{"formula": "RbCrTeO6", "sg": "P312", "case": "at 5 GPa", "xc": "DFT-PBEsol", "magnetic moment [μB per atom]": 0.1}
{"formula": "Co7Ag", "sg": "P-6m2, no. 187", "xc": "DFT-PBEsol", "magnetic moment [μB per atom]": 1.4}
{"formula": "FePtNi4", "sg": "C2/m", "case": "+5.4% shear strain between [001] and [010]", "xc": "DFT-PBEsol", "magnetic moment [μB per atom]": 0.9}
{"formula": "CoPt2Pd", "sg": "P4/mmm, no. 123", "case": "↑↓↑↓ spin order", "xc": "WC", "magnetic moment [μB per atom]": 0.0}
{"formula": "cubic Laves phase YCo2", "sg": "Fd-3m", "expt.": "YCo2 (amorphous): saturation moment per atom 1.07 μB (approximate, moment per Co atom)", "xc": "DFT-PBEsol", "magnetic moment [μB per atom]": 0.6}
{"formula": "TiCo", "sg": "Pm-3m, no. 221", "case": "-3.6% strain along the [111] axis, no transverse cell relaxation", "xc": "DFT-r2SCAN", "remark": "doubtful", "magnetic moment [μB per atom]": 0.4}
{"formula": "CrS", "sg": "P6_3/mmc, no. 194", "case": "under biaxial strain of -1.2% in the (0001) plane", "xc": "DFT-r2SCAN", "magnetic moment [μB per atom]": 0.0}
{"formula": "BaAg2MnS4", "sg": "I222", "xc": "WC", "magnetic moment [μB per atom]": 0.4}
{"formula": "L12 FePt3", "sg": "Pm-3m, no. 221", "case": "under biaxial strain of +0.8% in the (001) plane", "expt.": "unstrained FePt3 (disordered, Fm-3m): saturation moment per atom 1 μB (disordered by plastic deformation, 24.9 at.% Fe)", "xc": "DFT-r2SCAN", "remark": "not the ground state", "magnetic moment [μB per atom]": 1.3}
{"formula": "Ru3Ir2Co7", "sg": "P3m1, no. 156", "xc": "BEEF-vdW", "magnetic moment [μB per atom]": 0.9}
{"formula": "Cr4Al2SiC", "sg": "P-6m2", "case": "at 6 GPa", "xc": "DFT-r2SCAN", "magnetic moment [μB per atom]": 0.6}
{"formula": "GaCoF6", "sg": "R-3, no. 148", "case": "under an applied pressure of 10 GPa", "xc": "DFT (LDA)", "magnetic moment [μB per atom]": 0.5}
{"formula": "Mn4CoIr7Al4", "sg": "P-43m, no. 215", "xc": "DFT-r2SCAN", "magnetic moment [μB per atom]": 1.0}
{"formula": "HfV2CrN4", "sg": "Cmmm, no. 65", "case": "constrained to the TiV2CrN4 lattice", "xc": "DFT-r2SCAN", "magnetic moment [μB per atom]": 0.8}
{"formula": "Cu2MnSiS3Se", "sg": "Cm, no. 8", "case": "constrained to the Cu2CdSiS3Se lattice", "xc": "PBEsol0", "magnetic moment [μB per atom]": 0.6}
{"formula": "In2CrTeO8", "sg": "Cmmm", "xc": "DFT-PBEsol", "magnetic moment [μB per atom]": 0.2}
{"formula": "Hf2MnPt9", "sg": "P4/mmm", "xc": "DFT-HSE06", "magnetic moment [μB per atom]": 0.5}
{"formula": "C4H12Br4CuN2", "sg": "C2/c, no. 15", "xc": "PBEsol+D3(BJ)", "magnetic moment [μB per atom]": 0.0}
{"formula": "VBAsO", "sg": "P4/nmm", "xc": "DFT-r2SCAN", "magnetic moment [μB per atom]": 0.7}
{"formula": "Y5Mo2O12", "sg": "C2/m, no. 12", "case": "+3% strain along the [100] axis, no transverse cell relaxation", "xc": "DFT-PBEsol", "magnetic moment [μB per atom]": 0.1}
{"formula": "rutile VO2", "sg": "P42/mnm", "case": "+1.12% shear strain between [110] and [001]", "xc": "HSE12s", "magnetic moment [μB per atom]": 0.3}
{"formula": "FeCo", "sg": "Pnma, no. 62", "case": "constrained to the TiCo lattice", "expt.": "unstrained FeCo (ordered CsCl type, Pm-3m): saturation moment per atom 2.5 μB (298 K, atomically ordered, approximate value)", "xc": "DFT-HSE06", "magnetic moment [μB per atom]": 2.6}
{"formula": "CoNi3", "sg": "I4/mmm, no. 139", "expt.": "CoNi3 (alloy, Fm-3m): saturation moment per atom 0.9625 μB (magnetic induction)", "xc": "DFT-r2SCAN", "magnetic moment [μB per atom]": 1.0}
{"formula": "Y3TiN", "sg": "Pm-3m, no. 221", "xc": "WC", "magnetic moment [μB per atom]": 0.5}
{"formula": "Co3CuAl4", "sg": "P3m1, no. 156", "xc": "DFT-HSE06", "magnetic moment [μB per atom]": 0.6}
{"formula": "ScCoNiGe2", "sg": "I-4m2, no. 119", "xc": "DFT-PBEsol", "magnetic moment [μB per atom]": 0.2}
{"formula": "RhNi7", "sg": "Fm-3m, no. 225", "xc": "PBEsol+SOC", "magnetic moment [μB per atom]": 0.7}
{"formula": "Ta2MoPd9", "sg": "P4/mmm, no. 123", "case": "under biaxial strain of +3.6% in the (001) plane", "xc": "DFT-PBEsol", "remark": "doubtful", "magnetic moment [μB per atom]": 0.3}
{"formula": "Zr4FeN2", "sg": "Cmcm, no. 63", "case": "magnetic ordering: ferromagnetic", "xc": "DFT-HSE06", "magnetic moment [μB per atom]": 0.2}
{"formula": "BaMnFeP2O8", "sg": "R3, no. 146", "xc": "DFT-r2SCAN", "remark": "not the ground state; doubtful: two programs disagree under PBEsol", "magnetic moment [μB per atom]": 0.7}
{"formula": "Ba2VO3H", "sg": "Immm, no. 71", "case": "under an applied pressure of 12 GPa", "xc": "Hartree-Fock", "magnetic moment [μB per atom]": 0.0}
{"formula": "Ru4IrCoSi2", "sg": "P-4m2, no. 115", "case": "constrained to the Fe4IrCoSi2 lattice", "xc": "DFT (LDA)", "magnetic moment [μB per atom]": 0.2}